DFT results

Q: What does DFT-PBE give for C1 In2 S1 [R3m]?
A: The shear modulus (Hill average) is 27.99 GPa, the Young's modulus (Hill average) is 73.18 GPa, the elastic constant C11 is 123.4 GPa, the elastic constant C12 is 53.91 GPa, the elastic constant C13 is 28.30 GPa and the elastic constant C33 is 107.7 GPa.

Q: What does DFT-PBE give for the face-centered cubic Tc(0 0 1) surface (d_slab = 15.5 Å)?
A: The calculated band gap is 0.00 eV.
As measured, bulk Tc (hcp, P63/mmc) has a band gap of 0 eV (a metal, no gap).

Q: What does WC give for PtPdSi2 [Pmc21]?
A: The density of states within about 0.2 eV of the Fermi level is 0.246 states/eV per atom.

Q: What does r2SCAN+rVV10 give for S2 Ti1 [P-3m1]?
A: The formation energy is -1.60 eV/atom.
In experiments on S2 Ti1 (P-3m1), the formation enthalpy is -407 kJ/mol (powder, thermochemical tables of Kubaschewski et al.).

Q: What does optB86b-vdW give for the fluorite-type CoSi2(1 1 1) surface [Fm-3m] (d_slab = 12.4 Å)?
A: The work function is 5.16 eV.
When CoSi2 (Fm-3m) is measured, the work function is 4.4 eV.

Q: What does DFT-r2SCAN give for S1 Se2 Zn3 [Imm2]?
A: The mean distance from S to its 4 nearest neighbours is 2.347 Å.

Task: estimate the PBE+rVV10L result for Mg2 O6 Si1 Sn1 [R3].
Answer: calculated widest gap near the Fermi level 3.692 eV and calculated gap between filled and empty levels 3.692 eV

Q: What does PET-OMat-S (machine-learned potential) give for the Cr1 Cu1 In1 Ru1(1 1 0) surface [P4mm] (d_slab = 6.8 Å) (remark: not the ground state)?
A: The surface energy is 1.28 J/m2.

Q: What does WC give for C3 Si5 [R3m] (remark: doubtful: it includes the strain energy of another functional's geometry)?
A: The formation energy is 0.20 eV/atom.

Q: What does DFT-PBEsol give for Ga_Co (site 4 of 4) in Co4 Fe1 Ni1 [P3m1] (biaxial ε∥ = +1% on (0001), 25% Ga)?
A: The lattice constant a is 2.490 Å, the lattice constant c is 12.01 Å, the mean distance from the doped site to its 12 nearest neighbours is 2.495 Å and the change in volume per atom is 0.753 %.

Task: estimate the PBE+D3(BJ) result for Sn substituting for Bi (site 6 of 6) in Bi2TeSe [P3m1] (16.7% Sn).
Answer: lattice constant a 4.258 Å, lattice constant c 23.55 Å, mean distance from the doped site to its 6 nearest neighbours 3.146 Å and change in volume per atom -1.389 %

Task: estimate the DFT-PBEsol result for the C2 Ta1 V1(1 1 0) surface [P4/mmm] (d_slab = 8.7 Å).
Answer: work function 3.93 eV

Q: What does PW91 give for Ga2 Y1 [P6/mmm]?
A: The density of states within about 0.4 eV of the Fermi level is 0.436 states/eV per atom.

Q: What does DFT-PBE give for neutral V_S in sphalerite (ZnS) (32-atom supercell, S-rich conditions) (remark: doubtful: it includes the strain energy of another functional's geometry)?
A: The formation energy is 3.17 eV.

Task: estimate the DFT-PBEsol result for Cd substituting for Ga in Ge2SbGaTe5 [P3m1] (1 in 4) (remark: doubtful: it includes the strain energy of another functional's geometry).
Answer: substitution energy -0.01 eV

Task: estimate the DFT-PBE result for Co2 S6 Ta9 [P-62m].
Answer: formation energy -0.75 eV/atom

Task: estimate the DFT-PBEsol result for InGaO3 II.
Answer: lattice constant a 3.325 Å, lattice constant c 12.04 Å, density 6.702 g/cm³, mean distance to the nearest neighbour 1.990 Å and shortest distance between two atoms 1.919 Å
Experiment gives it a = 3.31, c = 12.039 Å (diffraction).

Task: estimate the HSE06@PBE result for Ru_Nb in K2 Nb1 O6 Ta1 [P4/mmm] (1 of 4 replaced).
Answer: calculated gap between filled and empty levels 1.967 eV, net spin moment of the cell 3 μB and largest spin moment on one atom 1.772 μB

Task: estimate the PET-MAD-S 1.6+D3(BJ) (machine-learned potential) result for a 2D form of 3R-MoS2 (5-layer stack).
Answer: cleavage energy 0.49 J/m2

Q: What does LAK give for Al1 As1 In1 Sb1 [P3m1]?
A: The density of states within about 0.4 eV of the Fermi level is 0.025 states/eV per atom.

Q: What does PET-MAD-S 1.6 (machine-learned potential) give for Cd2 Pb1 Se1 Te2 [Cm]?
A: The formation energy is -0.56 eV/atom.

Task: estimate the HSE06@PBE result for the Ge1 N2 Sn1(0 1 0) surface [Ima2] (d_slab = 3.8 Å).
Answer: calculated smallest direct gap 2.008 eV

Task: estimate the DFT-PBE result for the Al1 Ga2 P3(11-20) surface [P3m1] (d_slab = 5.8 Å).
Answer: calculated smallest direct gap 0.706 eV

Task: estimate the DFT-r2SCAN result for the FeSi-type PtAl(0 0 1) surface (d_slab = 7.4 Å).
Answer: work function 4.58 eV